Task: estimate the GW (G₀W₀@r²SCAN) result for orthorhombic V2MoO8 in Cmm2 (-0.75% uniaxial strain parallel to [100]).
Answer: calculated band gap 2.08 eV

Task: estimate the LDA result for orthorhombic AgCNS in Pnnm.
Answer: hole mass (harmonic mean over directions) 0.925 m_e

Task: estimate the r²SCAN+rVV10 result for monoclinic FeNb2S6 in Cm (+0.8% uniaxial strain parallel to [010]) (remark: doubtful).
Answer: hole mass (harmonic mean over directions) 2.360 m_e

Q: What does HSE06+D3(BJ) give for monoclinic C7H4Br2Se in P21/m?
A: The formation energy is 0.17 eV per atom.

Q: What does r²SCAN+D3(BJ)-ATM give for triclinic C6H11NSe5 in P1?
A: The volume is 12.9 Å³ per atom.

Q: What does HSE06 give for rhombohedral RaMoF6 in R-3m?
A: The largest spin moment on one atom is 1.738 μB.

Task: estimate the HSE06+D3 result for monoclinic C7H5P in Pc (+0.5% uniaxial strain parallel to [010]) (remark: doubtful: the cell may not be fully relaxed).
Answer: mean transverse strain 0.007 %

Q: What does PBEsol give for monoclinic NaHgSe in C2/m (+2% uniaxial strain parallel to [001]) (remark: doubtful)?
A: The electron effective mass is 0.21 electron masses.

Task: estimate the PET-OMAD-S (machine-learned potential) result for orthorhombic LaAuSbBi in Pmm2.
Answer: lowest optical phonon at the zone centre (negative if imaginary) 28.55 cm⁻¹

Q: What does PBEsol give for Pb5SSe4 in C2/m (+2% biaxial strain in the (001) plane, other dimensions held) (remark: doubtful: the gap is so narrow that the bands may be inverted)?
A: The electron effective mass is 0.12 electron masses.

Q: What does PBEsol give for tetragonal Hf7Mo in P4/mmm?
A: The volume is 20.7 Å³ per atom.

Q: What does PBEsol give for Mg2FeTaN4 in P2/m (remark: not the ground state)?
A: The formation energy is -0.88 eV per atom.

Task: estimate the OFR2 result for orthorhombic ZrTaHf6 in Amm2.
Answer: density of states within about 0.2 eV of the Fermi level 0.938 states/eV per atom

Q: What does MS2 give for orthorhombic SbB3N4 in Amm2 (remark: doubtful: it includes the strain energy of another functional's geometry)?
A: The formation energy is -0.29 eV per atom.

Task: estimate the r²SCAN+rVV10 result for rhombohedral manganic chloride in R-3.
Answer: largest spin moment on one atom 3.883 μB

Task: estimate the HSE06 result for orthorhombic Pb4SnSe2Te3 in Imm2.
Answer: calculated band gap 0.70 eV

Q: What does r²SCAN give for LaIr2Sn2 in I4/mmm (on the lattice of LaIr2Ga2)?
A: The bulk modulus is 252 GPa.

Task: estimate the PBEsol+DMFT result for cubic HfZr3Co4Ni4In4 in P-43m.
Answer: largest lasting moment of a d shell in the paramagnet 0.729 μB, largest instantaneous moment of a d shell 1.526 μB and mass enhancement of the quasiparticles 2.058

Task: estimate the MACE-MPA-0 (machine-learned potential) result for TiNbMo6 in P4/mmm.
Answer: formation energy -0.11 eV per atom

Q: What does EAM (force field) give for tetragonal Ti4CuNi in P4/mmm (remark: doubtful: it relaxed to a cell whose proportions differ from the given one's by over 8%)?
A: The lowest optical phonon at the zone centre (negative if imaginary) is 114.3 cm⁻¹.

Task: estimate the r²SCAN result for tetragonal Ti7Mo in P4/mmm.
Answer: density 5.250 g/cm³, mean distance to the nearest neighbour 2.790 Å, lattice constant a 3.107 Å, lattice constant c 14.12 Å and mean distance from the Ti site to its first shell of neighbours 2.904 Å

Q: What does optB86b-vdW give for TiSHCl in R3m (on the lattice of ZrSHCl)?
A: The calculated smallest direct gap is 1.030 eV.

Q: What does SevenNet-0 (machine-learned potential) give for Sc2Zr3N4 in P-3m1?
A: The volume is 13.3 Å³ per atom.

Task: estimate the r²SCAN-L result for MoFeIrPb in R3m (on the lattice of MoFeIrGe).
Answer: density of states within about 0.4 eV of the Fermi level 0.827 states/eV per atom and largest spin moment on one atom 2.441 μB

Task: estimate the rVV10 result for triclinic C8H6F3NO in P-1 (remark: doubtful: two programs disagree under rVV10).
Answer: volume 9.7 Å³ per atom
In experiments on it, the volume is 10.30 Å³/atom (150 K, diffraction).

Task: estimate the r²SCAN result for MgSnP2O8 in C2/m (+1% biaxial strain in the (010) plane).
Answer: longest distance from Mg to its first shell of neighbours 2.219 Å and strain normal to the (010) plane -0.443 %

Task: estimate the PBEsol result for trigonal LaSiNbO6 in P-31c.
Answer: static dielectric constant 28.2

Q: What does rSCAN give for cubic NaBa2O6Br in Fm-3m?
A: The formation energy is -1.62 eV per atom.

Task: estimate the PBEsol result for orthorhombic Ti2SiGe in Pmmm (remark: without LO-TO splitting).
Answer: highest zone-center phonon 369 cm⁻¹

Q: What does r²SCAN give for triclinic Cu3AgNb4O12 in P1 (at a pressure of 7.5 GPa)?
A: The lattice constant a is 5.159 Å, the lattice constant b is 5.561 Å, the lattice constant c is 7.628 Å, the density is 6.557 g/cm³, the mean distance to the nearest neighbour is 1.927 Å and the shortest distance from O to its first shell of neighbours is 1.869 Å.

Q: What does HSE06+D3 give for rhombohedral ScSiSe3 in R-3?
A: The volume is 24.9 Å³ per atom.

Q: What does r²SCAN+D3(BJ) give for orthorhombic C3H5N3O8 in Cmc21 (biaxial ε_∥ = -1.5%, (001) plane)?
A: The volume is 9.8 Å³ per atom.
In experiments on unstrained C3H5N3O8 (Cmc21), the volume is 10.48 Å³/atom (293 K, diffraction).